With r²SCAN+D3(BJ), we obtain for paraelectric SbSI a cell parameter a of 8.643 Å, a cell parameter along the b axis of 4.081 Å, a unit-cell parameter c of 10.25 Å, a D<sub>calc</sub> of 5.160 g/cc, an average nearest-neighbor distance of 2.687 Å and a mean Sb–neighbor distance (3 nearest neighbors) of 2.621 Å. When it is measured, a = 8.49, b = 4.16, c = 10.1 Å (diffraction, on the paper's own axes) and the density is 5.33 g/cm³ (308 K, X-ray).

With rev-vdW-DF2, we obtain for an isolated sheet of BN (two layers, parallel, N over N) a VBM depth below vacuum of 5.8 eV.

With optB88-vdW, we obtain for HfMoCN in P3m1 (1 + 1 superlattice) a DOS within ~0.4 eV of E<sub>F</sub> of 0.678 states/eV per atom.

Calculations on ordered TaSi<sub>0.5</sub>Ge<sub>0.5</sub> in Pmm2, orthorhombic with DFT-PBEsol yield a theoretical E<sub>gap</sub> of 0.0 eV.

Calculations on ordered In<sub>0.5</sub>Ga<sub>0.25</sub>Al<sub>0.25</sub>As<sub>0.5</sub>P<sub>0.5</sub> in Pm, monoclinic (2 + 2 superlattice) with GW (G₀W₀@PBE) yield a theoretical E<sub>gap</sub> of 1.4 eV.

With DFT (LDA), we obtain for TaNbW2Mo2 in Aem2 (2 + 2 superlattice) an E<sub>f</sub> of -0.1 eV atom⁻¹.

With DFT-PBEsol, we obtain for a sheet of GeBi2SeTe3 (two layers, parallel, Se over Bi) (remark: doubtful: it includes the strain energy of another functional's geometry) an adhesion energy between the two layers of 0.172 J/m2.

Calculations on an isolated sheet of TaS<sub>2</sub> with rev-vdW-DF2 yield a DOS within ~0.2 eV of E<sub>F</sub> of 0.751 states/eV per atom.